compound & space group & system & functional & remark & result & measured \\
\hline
Hf4CN3 & R-3m & +1% uniaxial strain along [0001] & PET-OMat-S (machine-learned potential) & - & cell volume per atom 12 Å^3/atom & - \\
CuPb4Se4S4 & R3m & +2.4% biaxial strain in the (0001) plane & DFT (PBE) & - & out-of-plane strain normal to (0001) -1.983 % & - \\
tin diselenide (SnSe2) & - & atomically thin sheet, +1.2% equibiaxial in-plane strain & DFT (PBE) & - & CBM depth below vacuum 5.3 eV & - \\
Hf3NbO8 & Amm2 & - & SCAN & doubtful: a missing or small moment may come from starting with too little spin, or none & computed energy band gap 0.0 eV & - \\
hexagonal ScTi6Nb & P-6m2 & - & MACE-MPA-0 (machine-learned potential) & without LO-TO splitting & highest optical phonon frequency at Γ 210 cm^-1 & - \\
Ge2Si3C3Sn2 & R3m & +2% biaxial strain in the (0001) plane & DFT (PBEsol) & - & cell volume per atom 17 Å^3/atom & - \\
rhombohedral BaCo2AsPO8 & R3 & - & MACE-MPA-0 (machine-learned potential) & - & cell volume per atom 13 Å^3/atom & - \\
monoclinic AgIn4AuSn4 & C2 & - & LAK & doubtful: it includes the strain energy of another functional's geometry & enthalpy of formation 0.1 eV/atom & - \\
ReO3-type tungsten trioxide & - & +1% equibiaxial strain in (001) & DFT (PBE) & - & computed energy band gap 0.6 eV & unstrained WO3 (phase not stated): band gap 2.8 eV (orthorhombic) \\
TaSi2C3 & P3m1 & +1.5% uniaxial strain along [0001] & DFT (PBEsol) & - & length of lattice vector a 3.149 angstrom; lattice parameter c 8.167 angstrom; mass density 6.468 g/cm³; mean nearest-neighbour (NN) spacing 1.935 angstrom; minimum first-shell coordination distance d_min of Si 1.907 angstrom; maximum first-shell bond length around silicon 1.956 angstrom & - \\
trigonal Ti4V2CN & P-3m1 & - & PET-OMat-S (machine-learned potential) & - & enthalpy of formation -0.6 eV/atom & - \\
tetragonal ordered Hf0.5Zr0.5O2 & P-4m2 & uniaxially strained by +1% along [001] & DFT (PBE) & - & cell volume per atom 11 Å^3/atom & - \\
orthorhombic SnPbZrNbO6 & Imm2 & uniaxially strained by +3% along [100] & SCAN & - & mean density of states in a window of roughly ±0.2 eV centred on E_F 0.247 states/eV per atom & - \\
tetragonal Zn2HgSeTe2 & I-4m2 & - & PBEsol+D3 & - & enthalpy of formation -0.2 eV/atom & - \\
BaS2 & C2/c & +3% biaxial strain in the (001) plane, other dimensions held & DFT (PBEsol) & without LO-TO splitting & highest optical phonon frequency at Γ 453 cm^-1 & BaS2 (C2/c): highest zone-centre phonon 474 cm⁻¹ (nanostructure, Raman) \\
orthorhombic CsRbFe4As4 & Cmmm & - & DFT-LDA & - & net magnetization 0.3 μB/atom & - \\